formula	symmetry	case	method	remark	result	measured
tetragonal Ti₂ZrPb₃O₉	P4mm	biaxially strained by +2.4% in the (100) plane	SevenNet-0 (machine-learned potential)	-	strain energy 5.164 meV per atom; mean in-plane stress (negative in compression) 2.252 GPa	-
monoclinic Zn₅Mg₃O₈	Pm	under uniaxial strain of +2% in the [001] direction	PBEsol	-	harmonic mean of the directional hole effective masses 0.784 m₀; strain energy 1.583 meV per atom; uniaxial stress (tension positive) 2.295 GPa	-
orthorhombic anhydrous magnesium sulfate	Pnma	-	HSE06@PBE	-	computed electronic band gap 7.79 eV	-
Co3TeO6	R-3	-	PBEsol	-	largest atomic spin magnetic moment 2.545 μB	Co3TeO6 (R3): ordered moment = 2.87 μB (for Co, 1.5 K, neutron powder diffraction)
hexagonal zinc silicon nitride	P6̄m2	-	LDA	-	DOS near EF (about ±0.2 eV) 0.277 states/eV per atom; ⟨vF⟩ 5.172 10⁵ m/s	-
hexagonal ZnScSi	P6̄m2	-	r²SCAN	-	formation energy per atom -0.55 eV/atom	-
GaAlTe3	Imma	-	PET-OMat-S (machine-learned potential)	-	mean atomic volume 29.2 Å³ per atom	-
tetragonal In₄Cl₃Br	P4/mmm	-	PBE	doubtful: it includes the strain energy of another functional's geometry	formation energy per atom -0.80 eV/atom	-
tetragonal molybdenum iron boride	P4/mbm	under uniaxial strain of +1% in the [100] direction	PBEsol	-	mean atomic volume 10.3 Å³ per atom	unstrained Mo2FeB2 (P4/mbm): volume = 10.60 Å³/atom (diffraction)
monoclinic manganous iodide	C2/m	under uniaxial strain of -0.8% in the [010] direction	PBE	-	largest atomic spin magnetic moment 4.220 μB	unstrained MnI2 (CdI2 type, P-3m1): ordered moment = 4.6 μB (for Mn, helimagnetic phase)
h-boron nitride	P6₃/mmc	under uniaxial strain of -3% in the [112̄0] direction	PBE	-	harmonic mean of the directional hole effective masses 0.961 m₀	-
wurtzite aluminium nitride	P6₃mc	biaxially strained by -0.75% in the (0001) plane	SevenNet-l3i5 (machine-learned potential)	-	strain energy 1.679 meV per atom; mean in-plane stress (negative in compression) -3.419 GPa	-
cubic Mn₃PF₁₂	Im3̄m	-	r²SCAN	-	net magnetic moment μ 0.88 Bohr magnetons per atom	-
monoclinic Ta₂TiGe₂Si₄	C2	-	PBEsol	-	DOS near EF (about ±0.2 eV) 0.256 states/eV per atom	-
CaI2	-	sheet	PBEsol	-	CBM depth below vacuum 2.93 eV	-
tetragonal CrTiCa₂O₆	P4/mmm	-	LDA	doubtful: it includes the strain energy of another functional's geometry	formation energy per atom -3.21 eV/atom	-